First-principles data

Ba3HgTe3 (P4/nmm) by r2SCAN+rVV10 -> bulk modulus 30 GPa
ScHfCuAl3 intermetallic (#166) by r2SCAN meta-GGA -> mass density 6.09 g/cm^3, energy relative to the most stable decomposition products 1 meV per atom, atomization energy per atom 4.69 eV atom⁻¹, density of states at the Fermi energy 0.58 per eV per atom
TlZnScSe3 (thallium zinc scandium selenide) (#160), elements: metals by r2SCAN meta-GGA -> formation energy E_f of the most favorable swap defect between two different elements 1.46 eV
Mn2Co3IrSi2 (manganese cobalt iridium silicide) (#224), isolated Cu solute atom by r2SCAN meta-GGA -> copper heat of solution 0.84 eV, ΔH_sol(Cu) at saturation 0.84 eV, relaxation volume of the Cu solute 5.3 Å³, excess of the dissolution enthalpy at saturation over its element-referenced value 0.00 eV
RhSi (P21/c) by r2SCAN meta-GGA -> total magnetic moment per atom 0.00 μ_B/atom
Sr6PbGeO2(121) slab (#63) by r2SCAN meta-GGA (remark: on (121), N next to Sr, H to O and Sr) -> NH3 dissociation barrier relative to the adsorbed molecule at the r2SCAN level 0.22 eV, transition-state energy ETS for dissociative adsorption of NH3 (r²SCAN) -0.45 eV
Pd13Te3 (palladium telluride) (#227) by r2SCAN meta-GGA -> mean atomic volume 16.3 A^3/atom; vs measured: volume 15.88 Å³/atom (diffraction)
Zr2Nb3AlGeSi2(100) slab (#4) by r2SCAN meta-GGA -> adsorption energy of the undissociated CH4 molecule with the r²SCAN meta-GGA -0.14 eV